Calculated properties

According to DFT (PBEsol), CaCdCu4O6 [Pmm2, no. 25] (ε_biax = +0.5% in the (001) plane) has a volume of 12 Å³ per atom.
According to HSE06 hybrid DFT, Nb5MoSn2 [P-4m2] (-3% biaxial strain in the (001) plane) has a density of states within about 0.2 eV of the Fermi level of 0.534 states/eV per atom.
According to rVV10, C4N5S3 [P-1] (at 4.5 GPa) has a density of states within about 0.4 eV of the Fermi level of 0.150 states/eV per atom.
According to HSE12s, CrZn12 [Im-3, no. 204] (remark: not the ground state; doubtful) has a volume of 16 Å³ per atom.
At the DFT (PBEsol) level, ZrRuSi [P-62m] (+4.5% uniaxial strain along [11-20]) shows a density of states within about 0.2 eV of the Fermi level of 0.514 states/eV per atom, an energy relative to the unstrained cell of 24.20 meV/atom and a uniaxial stress, positive in tension of 10.73 GPa.
According to TPSS, InNbCN [P-6m2, no. 187] has a calculated band gap of 0.0 eV.
At the optB88-vdW level, cubic SrTiO3 (ε_biax = -2.4% in the (111) plane) shows a volume of 12 Å³ per atom. When unstrained SrTiO3 (Pm-3m) is measured, the volume is 11.91 Å³/atom (diffraction).
At the DFT (PBEsol) level, KScHfTiO6 [F-43m, no. 216] shows a lowest optical phonon at the zone centre (negative if imaginary) of -335.0 cm⁻¹.
At the r2SCAN meta-GGA level, ordered AlTa0.5Nb0.5O4 [Cm, no. 8] (biaxially strained by -3% in the (100) plane, cell otherwise fixed) shows a mean electron mass of 1.54 electron masses.
At the BEEF-vdW level, ScTiRuIn [P4mm] shows an energy of formation of -0.5 eV per atom.
According to r2SCAN meta-GGA, Hf2Si2CGe3 [Cmm2] has a volume of 18 Å³ per atom.
According to DFT (PBEsol), Ca2CrO4 [I4/mmm, no. 139] has a density of states within about 0.2 eV of the Fermi level of 0.324 states/eV per atom, a spin polarisation near the Fermi level of 85.76 % and a largest spin moment on one atom of 1.357 μB.
At the DFT (PBEsol) level, WAlO4 [Immm] (at 15 GPa) (remark: doubtful: the cells may differ in a second way, such as a distortion that only some of them made, so their differences needn't come from the stated change) shows a volume of 10 Å³ per atom. Measurements on WAlO4 (C2/m) at ambient pressure find a volume of 9.78 Å³/atom (diffraction).
According to DFT (PBEsol), Pd5S5O3 [Cm, no. 8] has a density of states within about 0.4 eV of the Fermi level of 0.439 states/eV per atom.
At the WC level, Ni6IrCo [P4/mmm] (remark: doubtful: it includes the strain energy of another functional's geometry) shows an energy of formation of 0.0 eV per atom.
At the rev-vdW-DF2 level, TaMoReSe6 [Cm, no. 8] (sheared by +1.5% between the [001] and [010] axes) shows an energy relative to the unstrained cell of 0.584 meV/atom and a shear stress of 0.602 GPa.
At the M06-SX level, CdBe4S3Te2 [Imm2, no. 44] (sheared by +2.25% between the [001] and [100] axes) shows a calculated band gap of 1.7 eV.
According to r2SCAN meta-GGA, CaCu2As2 [P4/nmm, no. 129] has a volume of 18 Å³ per atom.
At the r2SCAN meta-GGA level, TaNb4CrC3 [Cm, no. 8] shows a density of 8.847 g/cm³, a mean distance to the nearest neighbour of 2.119 Å, a lattice constant a of 15.94 Å, a lattice constant b of 3.097 Å, a lattice constant c of 4.872 Å and a β of the conventional cell of 91.31 °.
According to r2SCAN meta-GGA, Fr2AsOF5 [I4mm] (-0.8% uniaxial strain along [110]) has a mean electron mass of 0.66 electron masses.
According to DFT (PBEsol), Au2Ag6Bi [Immm, no. 71] has a volume of 18 Å³ per atom.
According to r2SCAN meta-GGA, CsAgBr2 [P4/nmm, no. 129] has an energy of formation of -1.4 eV per atom.
According to DFT-LDA, CuGe4Se3Te2 [I4mm] has a density of states within about 0.2 eV of the Fermi level of 0.430 states/eV per atom.
According to DFT (PBEsol), LiSr2AuO4 [P4/mmm, no. 123] (ε_biax = +1% in the (001) plane) has a volume of 14 Å³ per atom.
According to SevenNet-l3i5 (machine-learned potential), NpCl3 [P63/m, no. 176] has a bulk modulus of 27 GPa.
At the SevenNet-0+D3(BJ) (machine-learned potential) level, C18H10Te4 [P-1, no. 2] (remark: without LO-TO splitting) shows a top optical phonon of 3133 cm⁻¹.
At the r2SCAN meta-GGA level, Y2ZrIr3 [P4/mmm] shows a density of states within about 0.2 eV of the Fermi level of 0.440 states/eV per atom.
At the DFT (PBEsol) level, LaLuO3 [P3m1, no. 156] (remark: without LO-TO splitting) shows a top optical phonon of 517 cm⁻¹.
According to HSE06 hybrid DFT, MgPt4PdSb [P4/mmm] has a calculated band gap of 0.0 eV.
According to HSE06 hybrid DFT, Pb3Hg2S4Se [I-4m2, no. 119] has a volume of 32 Å³ per atom.
At the HSE06 hybrid DFT level, Cu2CaGeS2Se2 [C2] shows a density of 4.277 g/cm³, a mean distance to the nearest neighbour of 2.347 Å, a lattice constant a of 11.36 Å, a lattice constant b of 6.048 Å, a lattice constant c of 6.073 Å and a β of the conventional cell of 120.7 °.
At the r2SCAN meta-GGA level, ordered ZnS0.625Se0.25Te0.125 [P3m1, no. 156] (ε_biax = +1.5% in the (0001) plane) shows a median energy of the optical transitions of 6.102 eV, an energy relative to the unstrained cell of 3.919 meV/atom and a mean in-plane stress, positive in tension of 2.038 GPa.